First-principles data

With GGA-PBEsol, we obtain for Sc3Au2Ga4 (space group C2/m) an atomic volume of 17.7 Å³ per atom.
Calculations on a (100) surface slab of BaPd2Sb2 (approximately 7 Å thick, with Cu on the outermost Pd sites) with HSEsol (remark: doubtful) yield a near-Fermi-level density of states (DOS, window half-width ≈ 0.2 eV) of 0.385 states/eV per atom.
With r²SCAN, we obtain for a neutral P-on-In antisite (P_{In}) in InAl4P4Sb (space group #160) (relative to the pure elements, supercell of 40 atoms) an energy of formation of 2.29 eV.
Calculations on substitutional Sn on the Ga site (Sn_{Ga}) in a sheet of GaAlSe3 (1 out of 6) with GGA-PBEsol yield an ionisation energy of 5.59 eV.
With r²SCAN, we obtain for a neutral Se-on-Cu antisite (Se_{Cu}) in a sheet of Cu2Sb2Se5 (36-site supercell) (remark: doubtful) an E_vac − E_F of 5.60 eV.
With GGA-PBEsol, we obtain for a (0001) slab of Sr3IrN3 (space group #176) (7.9 Å thick film) an E_vac − E_F of 2.88 eV.
With HSEsol, we obtain for a (110) slab of V2Cr2GaSe8 (space group #44) (15.1 Å thick film) (remark: doubtful: this k-mesh is coarse for a metal) an electron affinity (EA) of 5.01 eV.
Calculations on Si substituting for Al (site 1 of 2) in YNi2Al3 (space group P6/mmm) (1 in 18) with r2SCAN-L yield a near-Fermi-level density of states (DOS, window half-width ≈ 0.4 eV) of 0.458 states/eV per atom.
Calculations on a neutral S vacancy (next to 1 Mo and 2 Nb) in a sheet of VMoNbS6 (27-atom cell, from the pure elements) with r²SCAN yield an energy of formation of 2.93 eV.
With PET-OMat-S (machine-learned potential), we obtain for a neutral He interstitial (He_{i}) in Rb2ReCl6 (space group #225) (relative to the pure elements, supercell of 36 atoms) (remark: not the ground state) an energy of formation of 0.19 eV.
With GGA-PBEsol, we obtain for a (11-20) slab of CrIr (space group #187) (6.6 Å thick film) a calculated band gap of 0.00 eV.
With GGA-PBEsol, we obtain for Sc6GeTe4S (space group #12) a calculated band gap of 0.00 eV.
With HSE, we obtain for a (100) slab of Sr2Ti2AsSbOF2 (space group #107) (6.1 Å thick film) a calculated band gap of 0.00 eV.
Calculations on substitutional Ni on the Ti site (Ni_{Ti}) in NiAs-type TiSe (1 out of 18) with PET-OMat-S (machine-learned potential) yield a substitution energy of 1.55 eV.
Calculations on substitutional Cu on the vanadium site (Cu_{V}) in Mg3V2O8 (space group #64) (1 out of 4) with GGA-PBEsol yield a total spin moment per cell of 4 μ_B and a highest spin magnetic moment among all atomic sites of 1.056 μ_B.
With WC, we obtain for Ag8Sb (space group #139) a near-Fermi-level density of states (DOS, window half-width ≈ 0.2 eV) of 0.271 states/eV per atom.
Calculations on a (100) slab of Hf6MoAl (space group #139) (6.8 Å thick film) with HSE yield a calculated band gap of 0.00 eV.
Calculations on Ca3NbVO8 (space group #8) with r²SCAN yield a hole effective mass (harmonic mean over directions) of 2.537 m_0.
With N12-SX, we obtain for substitutional Se on the Cu site (Se_{Cu}) (site 1 of 3) in Cu3Mo2O9 (space group #2) (1 out of 6) (remark: doubtful) a calculated largest energy gap near the Fermi level of 2.282 eV.
With GAM, we obtain for K2BaCd2Te4 (space group #12) a calculated direct band gap of 1.317 eV.
With GGA-PBEsol, we obtain for Cd6Zn6S9TeSe2 (space group P31m) a hole effective mass (harmonic mean over directions) of 0.296 m_0 and an alloy formation enthalpy from the P3m1 parent compounds Cd2Zn2S3Se and Cd2Zn2S3Te of -1.521 meV/atom.
With PET-OMAD-S (machine-learned potential), we obtain for substitutional As on the Te site (As_{Te}) in Be3ZnTe4 (space group #215) (1 out of 32) a substitution energy of 0.77 eV.
Calculations on substitutional Ta on the Ti site (Ta_{Ti}) in Pb2ZrTiO6 (space group #160) (1 out of 4) with r2SCAN+rVV10+SOC yield a calculated largest energy gap near the Fermi level of 2.895 eV and a calculated energy gap between occupied and unoccupied states of 0.000 eV.
Calculations on a (100) slab of HfCu4Zn4 (space group #139) (4.2 Å thick film) with r²SCAN yield an average nearest-neighbour interatomic distance of 2.600 Å, a z_max − z_min of the slab's atomic positions of 2.840 Å and a shortest nearest-neighbor distance of 2.577 Å.
With AM05, we obtain for a (110) slab of MgZrZn2 (space group #225) (16.1 Å thick film) a near-Fermi-level density of states (DOS, window half-width ≈ 0.2 eV) of 0.444 states/eV per atom.
Calculations on a (100) slab of NaBTiO4 (space group #82) (4.9 Å thick film) with r2SCAN+D3(BJ)-ATM yield an E_surf of 0.64 J m-2.
With r²SCAN, we obtain for substitutional Hf on the Zr site (Hf_{Zr}) (site 5 of 7) in Zr7TaC4N4 (space group #6) (Hf doping level: 14.3%) an a-axis length of 7.785 Å, a b-axis lattice constant of 3.208 Å, a lattice parameter c of 7.853 Å, a mean dopant-site bond length (CN = 6) of 2.281 Å and a relative change in mean atomic volume of -0.471 %.
Calculations on ε-Ti2N (space group P42/mnm) with r²SCAN yield an E_f of -1.47 eV/atom. Experimentally, it has a formation enthalpy of -397.4 kJ/mol (handbook value quoted as experimental).
With HSE, we obtain for ErRuAuSn (space group #119) (remark: doubtful: the cell and its end members may not have kept one structure) an alloy formation enthalpy from the Fm-3m parent compounds ErAu2Sn and ErRu2Sn of 208.5 meV/atom.
Calculations on the (100) surface of Mo2CoNi (space group I4/mmm) (5.5 Å film) with SCAN+rVV10 (remark: doubtful) yield a near-Fermi-level density of states (DOS, window half-width ≈ 0.2 eV) of 0.768 states/eV per atom, a spin polarisation in the vicinity of the Fermi level of 1.25 % and a highest spin magnetic moment among all atomic sites of 1.644 μ_B.
With SevenNet-l3i5 (machine-learned potential), we obtain for Zr2Rh2Ag (space group #127) a VRH shear modulus G of 31.93 GPa, an E_VRH of 88.79 GPa, a C11 of 165.6 GPa, a C12 of 127.2 GPa, a C13 of 113.3 GPa and a C33 of 177.5 GPa.
Calculations on Ta substituting for Hf (next to 6 N) in Hf2VCN2 (space group P3m1) (1 in 8) with r²SCAN (remark: doubtful: the cells may differ in a second way, such as a distortion that only some of them made, so their differences needn't come from the stated change) yield a near-Fermi-level density of states (DOS, window half-width ≈ 0.4 eV) of 0.359 states/eV per atom.